First-principles data

[HSEsol] orthorhombic ZnGeAsP (space group I212121, no. 24): static permittivity = 12.3
[r²SCAN] Y5As4S (space group Immm): bulk modulus = 84 GPa
[perturbation theory (r2SCAN)] Mg2HgTe3 (space group Imm2), temperature: 600, bands: hse06, carriers: electrons, doping: 19: electronic permittivity, as AMSET was given it = 6.6
[G0W0@r2SCAN] tetragonal NaCoAs (space group P4/nmm, no. 129): lifetime of electrons at 2 eV by G0W0 = 2.0 fs, inelastic mean free path of electrons at 2 eV by G0W0 = 0.8 nm, inelastic mean free path of electrons at 5 eV by G0W0 = 1.09 nm, lifetime of holes at 2 eV by G0W0 = 2.7 fs, inelastic mean free path of holes at 2 eV by G0W0 = 0.2 nm
[r²SCAN] monoclinic Ho2V2C3 (31-1) (space group C2/m, no. 12): surface energy = 1.52 J/m2
[r²SCAN] trigonal Mn6Co5Ge (space group P3m1, no. 156): volume = 12.0 Å³/atom
[r²SCAN] tetragonal NaGa4 (space group I4/mmm, no. 139): shear modulus = 27 GPa, Young's modulus = 68 GPa
[rev-vdW-DF2] monoclinic NOCl (space group P21/c, no. 14): volume = 19.1 Å³/atom
[r²SCAN] cubic Mn3SnC (space group Pm-3m, no. 221): largest atomic moment = 3.04 μB, magnetisation = 0.00 T, size of the spin polarisation at Fermi level = 0.00 %, lead of parallel spins over the best other order = -86 meV per magnetic atom; vs measured: ordered moment 2.4 μB (cubic antiperovskite, powder, for Mn, neutron diffraction), saturation moment per atom 0.42 μB (perovskite, ferromagnetic, per Mn atom)
[r²SCAN] hexagonal NaHf3N4 (space group P63/mmc, no. 194): density = 10.32 g/cm³, energy above competing phases = 33 meV/atom, cohesive energy = 6.61 eV/atom, states at Fermi level = 0.15 per eV per atom
[r²SCAN] rhombohedral Ce6PaO12 (space group R-3, no. 148): volume = 15.9 Å³/atom
[r2SCAN, from the optical spectrum] cubic Np2C3 (space group I-43d, no. 220): plasma energy of the free electrons = 1.18 eV
[Meep, on r2SCAN+U with the gap of HSE06] orthorhombic CuNiMnO4 (space group Imma, no. 74): wire-grid extinction ratio at 193 nm = 30.1 dB, wire-grid transmittance at 193 nm = 28 %
[self-consistent phonons (a learned potential corrected by r2SCAN, on DFT's structure as the potential relaxed it when warm)] tetragonal Ti3Cu2 (space group I4/mmm, no. 139), temperature: 300: lowest static frequency in the superlattice at 300 K by SCPH in a potential corrected to r2SCAN = 40 cm⁻¹, static frequency of the softest mode that doubles the cell at 300 K by SCPH in a potential corrected to r2SCAN = 52 cm⁻¹, static frequency of the lowest optical mode at Γ at 300 K by SCPH in a potential corrected to r2SCAN = 144 cm⁻¹, anharmonicity σ, with zero-point motion, at 300 K by SCPH in a potential corrected to r2SCAN = 0.23, volume at 300 K by SCPH in a potential corrected to r2SCAN = 14.88 Å³ per atom, vibrational free energy at 300 K by SCPH in a potential corrected to r2SCAN = -14.8 meV per atom
[HSE] triclinic Na4TiO4 (space group P-1, no. 2): electronic permittivity = 2.58, lowest optical vibration at Γ = 102 cm⁻¹, highest vibration at Γ, with the longitudinal shift = 825 cm⁻¹
[r²SCAN] monoclinic Ni3Se4: volume = 17.0 Å³/atom; vs measured: volume 16.79 Å³/atom (diffraction)
[r²SCAN] L12 YbTl3 (111): work function = 3.62 eV
[r²SCAN] rhombohedral Ag3AuS2 (space group R-3m, no. 166): energy of formation = -0.10 eV/atom
[r²SCAN] hexagonal NaAg3Ga2 (11-21) (space group P6/mmm, no. 191): work function = 4.10 eV
[r²SCAN] hexagonal Al4SiC4: lattice thermal conductivity in its best direction at 300 K by the Boltzmann equation in r2SCAN = 32.24 W/(m K), share of the lattice thermal conductivity in r2SCAN at 300 K that is left in grains of 50 nm = 48.2 %
[r2SCAN+rVV10] orthorhombic Li3VO4 (space group Pmn21, no. 31): largest acousto-optic figure of merit for longitudinal sound = 1.64 10⁻¹⁵ s³/kg, largest Brillouin figure n⁷p²/ρv = 111 10⁻⁹ m² s/kg, change of the mean refractive index with pressure = 5.63 10⁻³ per GPa, largest stress-optic coefficient = 3.29 per TPa
[HSE06, with r2SCAN's spin-orbit correction] monoclinic KBiO2 (space group C2/c, no. 15): calculated band gap in the photodiode = 2.67 eV
[r2SCAN+rVV10] orthorhombic CaSn2Sb2 (space group Cmcm, no. 63): shear modulus = 21 GPa, Young's modulus = 53 GPa
[r2SCANh] InAl3N4 (space group Cm): net moment = 0.00 μB/atom
[Boltzmann equation in r2SCAN] ZrF4 (space group P42/m): share of the lattice thermal conductivity that is tunnelling between modes at 300 K by the Boltzmann equation in r2SCAN = 17.31 %, mean width of the phonons, as a share of their frequency, at 300 K by the Boltzmann equation in r2SCAN = 2.62 %, mean lattice thermal conductivity in r2SCAN at 300 K = 4.61 W/(m K)
[Meep, on r2SCAN] Sm2PdGa3 (space group Cm): wire-grid extinction ratio at 248 nm = 25.4 dB, wire-grid transmittance at 248 nm = 48 %
[r²SCAN] rhombohedral ZnInGaO4 (11-20) (space group R3m, no. 160): ionization energy = 6.26 eV
[r2SCAN+D4] rhombohedral AlSe (space group R3m, no. 160): density = 3.50 g/cm³, energy above competing phases = 9 meV/atom
[Ziman's formula (on r2SCAN's electron-phonon coupling, with PBEsol's spin-orbit correction)] tetragonal ZrTa2N (space group P4/nmm, no. 129): rise of the phonon-limited resistivity with temperature at 300 K in r2SCAN, with any correction for spin-orbit coupling = 0.370 % per K
[r²SCAN] rutile TiO2 (space group P42/mnm, no. 136): density = 4.25 g/cm³, energy above competing phases = 14 meV/atom, cohesive energy = 6.76 eV/atom; vs measured: density 4.1 g/cm³ (rutile, powder), cohesive energy 6.6 eV per atom (rutile)
[r²SCAN] HfF4 (space group P42/m): volume = 11.9 Å³/atom; vs measured: HfF4 (C2/c): volume 11.89 Å³/atom (diffraction)
[Boltzmann equation in r2SCAN, with Ir's mass set to 45] rhombohedral Sc6IrO12 (space group R-3, no. 148), temperature: 300, mass of: Ir, mass: 45.0 (remark: without scattering by spins): lattice thermal conductivity along b at 300 K by the Boltzmann equation in r2SCAN, with one element's mass changed = 5.95 W/(m K), lattice thermal conductivity along c at 300 K by the Boltzmann equation in r2SCAN, with one element's mass changed = 8.20 W/(m K)